MnCo3PbGa3 (R3) (+2% (0001) biaxial strain) was studied in PBEsol, where its magnetic moment equals 0.62 μB/atom.

Cu2CoMnO4 (I-4m2) (+1% (001) biaxial strain) was studied in PBEsol, where its magnetic moment equals 0.58 μB/atom.

Within WC, Ti3AlN4 (Pm-3m) (on the lattice of Sc3AlN4) is found to have a magnetic moment of 0.00 μB/atom.

Within LDA, BiVTe4 (P2/m) is found to have a magnetic moment of 0.12 μB/atom.

Ni was studied in r2SCAN+rVV10, where its magnetic moment equals 0.73 μB/atom. Experiment gives it a saturation moment per atom of 0.62 μB (0 K).

Within LDA, CrCTe (Pmn21) is found to have a magnetic moment of 0.72 μB/atom.

Within PBEsol, MnFeAl2 (P4/mmm) (-1.5% uniaxial strain along [100], other dimensions held) is found to have a magnetic moment of 0.62 μB/atom. Experiment gives unstrained MnFeAl2 (alloy, Pm-3m) a saturation moment per atom of 0.44 μB (2 K, SQUID).

Within PBE, KErH2 (P-3m1) (at the lattice parameters of KLaH2) is found to have a magnetic moment of 0.49 μB/atom.

Within r2SCAN, Ba3VRu2O9 (P63/mmc) is found to have a magnetic moment of 0.00 μB/atom.

AgFe3F10 (Cc) was studied in r2SCAN, where its magnetic moment equals 0.00 μB/atom.

Within PBE, Mn4Hf2Si3Ge (Pma2) is found to have a magnetic moment of 0.40 μB/atom.

Co2Ag (I4/mcm) was studied in PBE, where its magnetic moment equals 1.14 μB/atom.

FeMnCdPb (P4mm) was studied in SCAN, where its magnetic moment equals 1.70 μB/atom.

KCrSe2 (R-3m) (+0.5% biaxial strain in the (0001) plane) was studied in PW91, where its magnetic moment equals 0.75 μB/atom. Experimentally, unstrained KCrSe2 (R-3m) has a saturation moment per atom of 0.6825 μB (in a saturating field, 2 K, vibrating-sample magnetometry).

Within LDA, C14 Laves phase TiFe2 (under biaxial strain of -2.4% in the (0001) plane, other dimensions fixed) (remark: doubtful) is found to have a magnetic moment of 0.00 μB/atom.

Mn2CoNiGe2 (P-6m2) was studied in r2SCAN, where its magnetic moment equals 1.28 μB/atom.

FeSb (P63/mmc) (in the ferromagnetic phase) was studied in PBE, where its magnetic moment equals 0.65 μB/atom.

Within WC, Fe2CoPd (P4/mmm) (sheared by +1.5% between the [100] and [001] axes) is found to have a magnetic moment of 1.84 μB/atom.

Mn2Sb3V3O14 (R-3m) was studied in r2SCAN, where its magnetic moment equals 0.45 μB/atom.

Gd3Ni7BP (P63/mmc) was studied in PBE+U, where its magnetic moment equals 1.80 μB/atom.

Na2CoCrO4 (C2/c) was studied in PBE+U, where its magnetic moment equals 0.00 μB/atom.

Within PBEsol, stannite-type Cu2FeSnSe4 (remark: not the ground state) is found to have a magnetic moment of 0.45 μB/atom.

Within PBE, CdMnS2 (Cm) is found to have a magnetic moment of 0.00 μB/atom.

Ag2Ni3SbO8 (R-3m) (external pressure of 12 GPa) was studied in TPSS, where its magnetic moment equals 0.21 μB/atom.